Simulation summary

At the PBE+D3(BJ) level, orthorhombic Ca₃OSi [Imma, No. 74] shows a cell volume per atom of 21 Å³ per atom. Measurements on Ca3OSi (Pnma) find a volume of 20.98 Å³/atom (diffraction).
According to MACE-MPA-0 (machine-learned potential), monoclinic InMgO₅P [P2₁/c, No. 14] has a cell volume per atom of 13 Å³ per atom.
According to PET-OMat-S (machine-learned potential), TaNbAl6 [C2/m] has a cell volume per atom of 16 Å³ per atom.
According to DFT-PBEsol, MnP-type nickel monosilicide has a cell volume per atom of 12 Å³ per atom. In experiments on it, the volume is 12.15 Å³/atom (diffraction).
At the PBE+D3(BJ) level, ZrTiSn2Se8 [P2/m] shows a cell volume per atom of 24 Å³ per atom.
At the SCAN level, tetragonal ordered Al₀.₅Ga₀.₅As [P4/mmm, No. 123] shows a cell volume per atom of 18 Å³ per atom.
According to DFT-PBE, Ru3Rh [Pmmn] has a cell volume per atom of 14 Å³ per atom.
At the rigid-ion Morse (force field) level, tetragonal magnesium orthogermanate [I4̄2d, No. 122] shows a cell volume per atom of 12 Å³ per atom. In experiments on Mg2GeO4 (Fd-3m), the volume is 10.01 Å³/atom (diffraction).
According to DFT-PBE, D03 CrFe₃ (remark: doubtful) has a cell volume per atom of 11 Å³ per atom.
According to BLYP, Al2NP [P3m1] has a cell volume per atom of 16 Å³ per atom.
According to MACE-MPA-0+D3(BJ) (machine-learned potential), monoclinic HfSSe [C2/m, No. 12] has a cell volume per atom of 23 Å³ per atom.
According to DFT-PBE, orthorhombic CN₃Ta₂V₂ [Fmm2, No. 42] has a cell volume per atom of 10 Å³ per atom.
According to DFT-PBEsol, cubic AgLi₂Sn [F4̄3m, No. 216] has a cell volume per atom of 17 Å³ per atom. Experimentally, it has a volume of 17.58 Å³/atom (diffraction).
At the DFT-PBE level, beta-LiPb shows a cell volume per atom of 23 Å³ per atom. In the lab, it shows a volume of 21.84 Å³/atom (diffraction).
At the SevenNet-0 (machine-learned potential) level, β-cristobalite SiO2 [I-42d] shows a cell volume per atom of 16 Å³ per atom. Experimentally, SiO2 (P3221) has a volume of 12.55 Å³/atom (diffraction).
According to PET-OMAD-S+D3(BJ) (machine-learned potential), trigonal Cd₂S₃TeZn₂ [P3m1, No. 156] has a cell volume per atom of 23 Å³ per atom.
At the DFT-PBEsol level, hcp zinc metal [P6₃/mmc, No. 194] (remark: doubtful: the pseudopotential, basis or grid may have caused an error) shows a cell volume per atom of 13 Å³ per atom. Measurements on it find a volume of 15.21 Å³/atom (diffraction).
At the DFT-PBEsol level, orthorhombic GaO₃Sc [Pnma, No. 62] shows a cell volume per atom of 10 Å³ per atom.
According to MACE-MPA-0 (machine-learned potential), tetragonal Bi₂LaPb [P4/mmm, No. 123] has a cell volume per atom of 32 Å³ per atom.
According to SevenNet-l3i5 (machine-learned potential), rhombohedral As₂Ca₃O₈ [R3̄m, No. 166] has a cell volume per atom of 13 Å³ per atom.
According to RPBE, orthorhombic AlInMgS₄ [Imma, No. 74] has a cell volume per atom of 22 Å³ per atom.
At the DFT-PBEsol level, monoclinic C₄HfSi₂Zr [Cm, No. 8] shows a cell volume per atom of 13 Å³ per atom.
At the SevenNet-0 (machine-learned potential) level, orthorhombic CHf₂Si [Imm2, No. 44] shows a cell volume per atom of 15 Å³ per atom.
According to PET-OMAD-S (machine-learned potential), orthorhombic C₅HfNb₂Ta₂ [Imm2, No. 44] has a cell volume per atom of 11 Å³ per atom.